Calculated properties

Formula & Symmetry & Method & Heat of formation [eV atom⁻¹] & measured \\
\hline
Ag3VO4 & I-42m & r²SCAN+rVV10 & -1.23 & - \\
Na6AlB26N26H6(BH4)3 & P3 & r²SCAN+rVV10 & -1.00 & - \\
Cr7IrTa8O32 & P1 & r²SCAN+U & -2.79 & - \\
LiPaO3 & Cmcm & r²SCAN+rVV10 & -3.45 & - \\
GeS2 & I2_13 & r²SCAN+rVV10 & -0.36 & GeS2 (P21/c): formation enthalpy -125 kJ/mol (at 298 K, by fluorine bomb calorimetry) \\
MgF2 & Pa-3 & DFT (r2SCAN) & -3.78 & MgF2 (P42/mnm): formation enthalpy -1124.2 kJ/mol (298 K) \\
CuHgTeI & Pmma & HSE06+D3 & -0.21 & - \\
RbSc3Ta2W2O16 & C2/m & hybrid DFT (HSE06) & -2.86 & - \\
LiTa2N3 & C2/m & DFT (r2SCAN) & -1.29 & - \\
Y3Sc7O14 & Cm & DFT (PBEsol) & -3.54 & - \\
monoclinic V2O3 & - & r²SCAN+U & -2.52 & V2O3 (R-3c): formation enthalpy -290 kcal/mol (298 K) \\
K9Ti5ON9 & Ima2 & r²SCANh & -1.06 & - \\
Zr6Ga2C & P21/c & DFT (r2SCAN) & -0.51 & - \\
Se5S & C2 & DFT (r2SCAN) & 0.02 & - \\
ThScBi & I4/mmm & r²SCAN+rVV10 & -0.58 & - \\
UZrC2 & R-3m & DFT (r2SCAN) & -0.63 & - \\
Ag2BeGeS4 & I-4 & hybrid DFT (HSE06) & -0.54 & - \\
LaNi7Pt48Zn7Al & F-43m & DFT (r2SCAN) & -0.28 & - \\
Mo2GeC & P63/mmc & DFT (r2SCAN) & 0.12 & - \\
Mg15BeO16 & F-43m & r²SCAN0 & -2.30 & - \\
TiTe & P6_3/mmc & DFT (r2SCAN) & -0.76 & - \\
TlLuF6 & R-3 & DFT (r2SCAN) & -3.13 & - \\
KNa3Ga4Te8 & Cc & r²SCAN+rVV10 & -0.72 & - \\
SrMgB2O5 & Pbca & DFT (r2SCAN) & -2.95 & - \\